Sr2Au4AgSn3 (space group P-4m2), biaxial ε_∥ = -1%, (001) plane by PET-OMat-S (machine-learned potential) => V/N 25.2 Å³/atom
FeSi-type chromium monosilicide, biaxial ε_∥ = +3%, (111) plane by PET-OMAD-S (machine-learned potential) => V/N 12.2 Å³/atom; vs observed: unstrained CrSi (P213): volume = 12.33 Å³/atom (diffraction)
C4H12I4N2 (space group P-1), at a pressure of 6 GPa by DFT (PBEsol) => V/N 11.1 Å³/atom; vs observed: C4H12I4N2 (P-1) at ambient pressure: volume = 14.74 Å³/atom (295 K, diffraction)
ordered Hf0.125Ti0.875O2 (space group P1) by PET-MAD-S 1.6 (machine-learned potential) => V/N 11.0 Å³/atom
CeAu2P2 (space group I4/mmm) by TM => V/N 18.2 Å³/atom
TaMoNiAl (space group F-43m) by EAM (force field) => V/N 15.7 Å³/atom
In2PAs (space group P-4m2) by DFT (PBEsol) => V/N 26.8 Å³/atom
Ti7P3 (space group P63mc) by DFT (PBEsol) => V/N 14.8 Å³/atom
Ta2OsIr2NiZn2 (space group P-4m2) by PET-OMat-S (machine-learned potential) (remark: doubtful: it relaxed to a cell whose proportions differ from the given one's by over 8%) => V/N 14.8 Å³/atom
Nb6Mg3Ag (space group Amm2) by DFT (PBEsol) => V/N 18.5 Å³/atom
C7BrF4N (space group Pna21), at a pressure of 1 GPa by HSE06+D3 => V/N 13.5 Å³/atom; vs observed: C7BrF4N (Pna21) at ambient pressure: volume = 14.34 Å³/atom (180 K, diffraction)
Ba4PtAu (space group C2/m) by DFT (PBEsol) => V/N 44.9 Å³/atom